Simulation summary

| compound | space group | system | measured | functional | remark | result |
|---|---|---|---|---|---|---|
| α-BLi3O3 | - | - | - | PBEsol | - | formation energy -2.29 eV per atom |
| B3CsGeO7 | Pna21 | - | - | PBEsol | - | formation energy -2.30 eV per atom |
| V | Im-3m | - | - | MS2 | - | spin moment of V 0.00 μB |
| BaCuHo2O5 | Pnma | - | volume = 13.67 Å³/atom (diffraction) | r²SCAN0 | - | volume 13.3 Å³ per atom |
| L21 Co2MnSi | - | - | a = 5.654 Å (bulk) | revPBE | - | lattice constant a 5.659 Å |
| cubic EuO3Ti | - | - | - | optB88-vdW | - | spin moment of Eu 6.62 μB |
| green phase BaCuGd2O5 | - | - | - | LDA | - | formation energy -2.98 eV per atom |
| ZnTe | F-43m | on the r2SCAN+rVV10 structure | band gap = 2.26 eV | DD-r²SCANH with spin-orbit coupling | - | calculated band gap 2.29 eV |
| rhombohedral AlNdO3 | - | - | static permittivity = 22.5 (rhombohedral, microwave frequencies) | r²SCAN+D4 | - | static dielectric constant 22.9 |
| full-Heusler Ru2SiV | - | - | - | vdW-DF-cx | - | formation energy -0.57 eV per atom |
| B2CNi2Tm | I4/mmm | - | - | HSEsol | 4f moments left out | magnetic moment 0.00 μB per atom |
| LiSrAl3N4 | P-1 | on the r2SCAN structure | band gap = 4.7 eV | DD-RSH-CAM with spin-orbit coupling | - | calculated band gap 4.91 eV |